We ran revPBE+D3(BJ) on an Ag-for-Cd substitution in Al5 Cd2 (space group I4/mmm) (1 in every 10 substituted) (remark: doubtful: it includes the strain energy of another functional's geometry) and found that its substitution energy is -0.3 eV.

We ran DFT (PBE) on TiAl (space group P-3m1) and found that its density of states within about 0.2 eV of the Fermi energy is 0.768 states/eV per atom and its average vF is 3.677 10⁵ m/s.

We ran DFT (PBEsol) on Mo1 Ta1 W1 (space group I4mm) and found that its density of states within about 0.4 eV of the Fermi energy is 0.446 states/eV per atom.

We ran DFT (PBEsol) on the neutral O vacancy in N2 O1 Si1 Ti1 (space group Cc) (40 atoms per supercell) and found that its calculated largest spacing between adjacent energy levels near the Fermi level is 1.640 eV and its calculated highest occupied to lowest unoccupied eigenvalue gap is 1.640 eV.

When C4 Hf1 Zr3 (space group Cmmm) ((110) biaxial strain, ε∥ = -2.4%) is calculated with DFT (PBEsol), the density of states within about 0.4 eV of the Fermi energy is 0.150 states/eV per atom.

When the neutral Zn vacancy in Mg1 O4 Si1 Zn1 (space group Imma) (28 atoms per supercell) is calculated with DFT (PBEsol), the calculated largest spacing between adjacent energy levels near the Fermi level is 3.422 eV and the calculated highest occupied to lowest unoccupied eigenvalue gap is 0.000 eV.

When a neutral Ag-on-Cu antisite (next to 2 Ag, 4 Al and 6 Pt) in Ag1 Al3 Cu3 Pt5 (space group P2/m) (24 atoms per supercell) is calculated with DFT (PBEsol), the density of states within about 0.4 eV of the Fermi energy is 0.218 states/eV per atom.

We ran DFT (LDA) on a neutral Mg-on-Si antisite in Mg2 N4 Si1 Sn1 (space group I-4) (32 atoms per supercell) and found that its mean outward displacement of first-shell atoms from the defect site is 0.251 Å and its maximum host-atom displacement Δr_max is 0.253 Å.

We ran MACE-MPA-0 (machine-learned potential) on the neutral Si vacancy (site 3 of 5) in Si7 Sn1 (space group Pmm2) (silicon-rich, 32 atoms/cell) and found that its defect formation enthalpy ΔHf is 2.6 eV.

When zircon-type bismuth vanadate is calculated with BLYP (remark: doubtful: it includes the strain energy of another functional's geometry), the ΔEf is -2.1 eV/atom.

When ScAlN2 (space group P4/mmm) is calculated with DFT (PBEsol), the lattice parameter a is 3.034 Å and the unit cell dimension c is 4.310 Å.

We ran DFT (LDA) on the (001) face of Co1 P1 W1 (space group Pnma) (10.0-Å-thick slab) (remark: doubtful) and found that its work function is 4.6 eV.

When SrPbF4 (space group R-3m) is calculated with DFT (PBEsol), the directional harmonic mean hole mass ⟨1/mh*⟩⁻¹ is 4.707 mₑ, the modulus of rigidity (Hill average) is 28.67 GPa, the Hill Young's modulus EH is 76.34 GPa, the C11 is 112.3 GPa and the C12 is 55.65 GPa.

When the (010) surface of Al2Ga2P2AsSb (space group Cm) (8.0 Å film) is calculated with CHGNet 0.3.0+D3(BJ) (machine-learned potential), the E_surf is 0.6 J/m^2.

We ran DFT (LDA) on Al1 Ga2 In1 N6 Y2 (space group P1) and found that its ΔEf is -1.2 eV/atom.

We ran PET-MAD-S 1.6 (machine-learned potential) on Cs1 K3 Se6 (space group Cm) and found that its ΔEf is -1.0 eV/atom.

We ran DFT (PBEsol) on As5 Ga1 In4 (space group R3m) and found that its ΔEf is -0.2 eV/atom.

When a sheet of Janus PtSSe (space group P3m1) (5 layers) is calculated with PBE+D3(BJ), the mean nearest-neighbor separation is 2.451 Å, the thickness excluding van der Waals radii is 21.55 Å and the mean layer spacing is 4.753 Å.

We ran PBE+D3 on the (110) face of rock-salt zinc oxide (4.6-Å-thick slab) (remark: doubtful: it includes the strain energy of another functional's geometry) and found that its E_surf is 1.9 J/m^2.

When a sheet of MoW2Te6 is calculated with DFT (LDA), the electron affinity χ is 3.8 eV.

When the neutral O vacancy (next to 4 Sn) in O4 Sn3 Zn1 (space group Pmm2) (32-atom cell, μi = μi(pure element)) is calculated with MACE-MPA-0 (machine-learned potential) (remark: doubtful: it includes the strain energy of another functional's geometry), the defect formation enthalpy ΔHf is 3.9 eV.

When a two-dimensional crystal of vanadium(III) chloride (space group R-3) (1 ML) is calculated with r2SCAN+rVV10, the electron affinity χ is 6.0 eV.

When Cu2 O3 Sr1 (space group Cmmm) is calculated with DFT (LDA), the density of states within about 0.4 eV of the Fermi energy is 0.298 states/eV per atom.

When ScAlO3 (space group R3c) is calculated with DFT (PBE), the K0 is 180 GPa. Experiment gives ScAlO3 (Pnma) a bulk modulus of 218 GPa (isothermal equation of state from diffraction to 5.2 GPa).